Formula & Space group & System & Theory & Remark & Result & experiment \\
\hline
WRu₂Zn & #225 & - & DFT-r2SCAN & - & calculated band gap Eg 0.00 eV & - \\
MnPtF6 & R-3 & - & r²SCAN+U & - & calculated density 5.72 g/cc; E_compound − E_competing phases -39 meV per atom & density 5.64 g/cm³ (LiSbF6 type, powder) \\
BaCdO₂ & #62 & - & r²SCAN+rVV10 & - & calculated density 7.02 g/cc; cohesive energy per atom 4.43 eV/atom & - \\
AgBiSe2 & P3m1 & - & DFT-HSE06 & - & calculated Eg (direct) 1.21 eV & - \\
CsCuSe₃ & #15 & - & r²SCAN+rVV10 & - & net spin moment 0.00 μB per atom & - \\
K₂Mo₂Br₅Cl₃ & #5 & - & rev-vdW-DF2 & - & E_f -1.13 eV/atom & - \\
LaTi₂Ge₂ & #139 & - & r²SCAN+rVV10 & - & calculated density 6.10 g/cc; E_compound − E_competing phases 54 meV per atom; cohesive energy per atom 5.23 eV/atom; Fermi-level density of states 0.47 per eV per atom & - \\
Li3Zn2OsO6 & C2/m & - & DFT-r2SCAN & - & E_f -1.71 eV/atom & - \\
Mn₇VO₁₂ & #216 & - & DFT-r2SCAN & - & net spin moment 1.50 μB per atom & - \\
Ca₂CuFeN₂ & #132 & - & DFT-HSE06 & - & net spin moment 0.50 μB per atom & - \\
Mn₃VF₈ & #162 & - & r²SCAN+U & - & atomic volume 12.7 A^3/atom & - \\
boron(III) fluoride & #19 & - & r²SCAN+D4 & - & atomic volume 12.6 A^3/atom & BF3 (P-1): volume 14.54 Å³/atom (diffraction) \\
SiO(SO₄) & #24 & - & DFT-HSE06 & - & net spin moment 0.00 μB per atom & - \\
K₃Au₄ & #166 & compare: mixture & RPBE against the same mixture & - & RPBE reaction energy for formation from the competing phases 26 meV per atom & - \\
Ti₅Mn₂N₂ & #139 & - & DFT-r2SCAN & the magnetic order is undecided & net spin moment 0.00 μB per atom & - \\
thallium(I) orthovanadate & #121 & - & DFT-r2SCAN & - & E_f -1.61 eV/atom & - \\
Ca3Fe2O5Cl2 & I4/mmm & - & r²SCAN+U+rVV10 & - & transport spin polarization for the optimal current direction 0.0 %; largest altermagnetic splitting between spin-up and spin-down bands 0.00 eV; mean altermagnetic spin-splitting energy ⟨ΔE⟩ 0.000 eV & - \\
BaLuF₅ & #125 & gap: HSE06, wavelength: 589, thickness: 500 & r²SCAN with independent particles and HSE06's gap, where absorption reaches 1 per μm & 0.47 eV above the gap & photon energy at α = 1 × 10⁴ cm⁻¹ 9.16 eV & - \\
LiVF₃ & #148 & transition: Néel & r²SCAN+U fit to orders & - & Curie-Weiss temperature from energy mapping -447 K; spin-wave bandwidth from exchange constants fitted to magnetic orderings 76 meV; spin-wave velocity vsw from exchange constants fitted to different magnetic orders 24.0 km s⁻¹ & - \\
ilmenite-type NiMnO₃ & - & - & DFT-r2SCAN & - & calculated band gap Eg 1.74 eV & NiMnO3 (rhombohedral, R-3): band gap 2.2 eV (nanostructure, UV-visible absorption) \\
Sc₃W₁₅In₂ & #123 & - & DFT-PBE & - & maximum local moment m_max 0.29 μB; magnetic polarization J 0.01 T; absolute DOS spin polarization at EF 3 %; magnetic energy difference ΔE = E_other − EFM (lowest-energy other order) 0.0 meV per magnetic atom & - \\
ScCuGa & Imm2 & - & DFT-r2SCAN & - & calculated density 6.01 g/cc; E_compound − E_competing phases 7 meV per atom; Fermi-level density of states 0.34 per eV per atom & - \\
CdCl2-type nickelous chloride & #166 & - & r²SCAN+rVV10 & - & maximum local moment m_max 1.59 μB; magnetic polarization J 0.00 T; magnetic energy difference ΔE = E_other − EFM (lowest-energy other order) -1 meV per magnetic atom & ordered moment 2.11 μB (for Ni) \\
CsBeF₃ & #62 & - & DFT-PBE & - & calculated Eg (direct) 6.63 eV & - \\
MoO3 & Cmcm & - & DD-r²SCANH with spin-orbit coupling & - & calculated band gap Eg 1.16 eV & MoO3 (orthorhombic alpha-MoO3, Pnma): band gap 3.2 eV \\
VFe₂Ni & #216 & - & DFT-r2SCAN & - & calculated density 7.73 g/cc; E_compound − E_competing phases 142 meV per atom; cohesive energy per atom 4.67 eV/atom; Fermi-level density of states 1.06 per eV per atom & - \\
Li4TlBr5 & I4/m & - & r²SCAN+rVV10 & - & E_f -1.50 eV/atom & - \\
CrFeCoAl & F-43m & - & DFT-r2SCAN & - & atomic volume 11.8 A^3/atom & - \\
Pd2PtS6 & P-1 & - & HSE06+D3 & - & calculated band gap Eg 1.47 eV & - \\
Hf5CuGe3 & P63/mcm & - & DFT-r2SCAN & - & net spin moment 0.00 μB per atom & - \\
glaserite-type K₃YV₂O₈ & - & - & an optimally tuned hybrid (PBE-based, with a spin-orbit correction) & - & calculated smallest vertical gap minus fundamental gap at the optimally tuned hybrid level 0.11 eV & - \\
Li₂MnF₅ & #2 & - & r²SCAN+rVV10 & - & calculated density 3.41 g/cc; E_compound − E_competing phases 33 meV per atom; cohesive energy per atom 4.42 eV/atom & - \\